{"compound": "orthorhombic perovskite TmFeO3", "method": "revPBE", "electronic permittivity": 10.5}
{"compound": "CsCl-type TmAu", "space_group": "Pm-3m", "method": "SCAN", "lattice constant a [Å]": 3.488, "experiment": "a = 3.52 Å (diffraction)"}
{"compound": "delta-WC", "method": "r2SCAN", "bulk modulus [GPa]": 405, "experiment": "bulk modulus = 384 GPa (WC-type (Bh), given as compressive modulus)"}
{"compound": "CdO", "space_group": "Fm-3m", "method": "HSE06+D3", "volume [Å³ per atom]": 13, "experiment": "volume = 12.94 Å³/atom (diffraction)"}
{"compound": "zircon-type EuVO4", "system": "at the r²SCAN equilibrium geometry", "method": "LC-ωPBE", "theoretical band gap [eV]": 8.8}
{"compound": "haydeeite (Cu3Mg(OH)6Cl2)", "method": "revPBE", "volume [Å³ per atom]": 12, "experiment": "volume = 10.88 Å³/atom (293 K, diffraction)"}
{"compound": "Cs3As", "space_group": "P63cm", "system": "on the r2SCAN+rVV10 structure", "method": "DD-RSH-CAM with spin-orbit coupling", "theoretical least direct gap [eV]": 0.96}
{"compound": "fcc Pb", "method": "HSE06", "volume [Å³ per atom]": 31, "experiment": "volume = 30.32 Å³/atom (diffraction)"}
{"compound": "Cs2HfF6", "space_group": "P-3m1, No. 164", "method": "PBEsol", "lattice constant a [Å]": 6.340, "lattice constant c [Å]": 5.000, "experiment": "a = 6.39, c = 5 Å (diffraction)"}
{"compound": "Ruddlesden-Popper Sr2TiO4", "method": "PBE+D3", "remark": "without LO-TO splitting", "top optical phonon [cm⁻¹]": 551, "experiment": "highest zone-centre phonon = 578 cm⁻¹ (powder, Raman)"}
{"compound": "PdSe", "space_group": "P42/mbc, No. 135", "system": "at the r²SCAN equilibrium geometry", "method": "B3LYP", "theoretical least direct gap [eV]": 1.28}
{"compound": "spinel Ag2MoO4", "method": "optB86b-vdW", "remark": "without LO-TO splitting", "top optical phonon [cm⁻¹]": 830, "experiment": "highest zone-centre phonon = 872 cm⁻¹ (powder, 295 K, micro-Raman)"}
{"compound": "BaMgF4", "space_group": "Cmc21, No. 36", "method": "HSE06", "lattice constant a [Å]": 4.115, "lattice constant b [Å]": 14.710, "lattice constant c [Å]": 5.858, "experiment": "a = 4.127, b = 14.514, c = 5.82 Å (250 K, diffraction, on the paper's own axes)"}
{"compound": "Cr7C3", "space_group": "Pnma", "method": "rev-vdW-DF2", "net moment [μB per atom]": 0.0}
{"compound": "BaGa4Se7", "space_group": "Pc, No. 7", "method": "r²SCANh", "volume [Å³ per atom]": 27, "experiment": "volume = 26.01 Å³/atom (93 K, diffraction)"}
{"compound": "TbVO4", "space_group": "I41/amd", "method": "optB88-vdW", "isotropic shear modulus [GPa]": 50.2, "isotropic Young's modulus [GPa]": 134, "isotropic Poisson's ratio": 0.337, "elastic constant C11 [GPa]": 252, "elastic constant C12 [GPa]": 48.0, "elastic constant C13 [GPa]": 84.8, "experiment": "C11 = 240 GPa, C12 = 55 GPa"}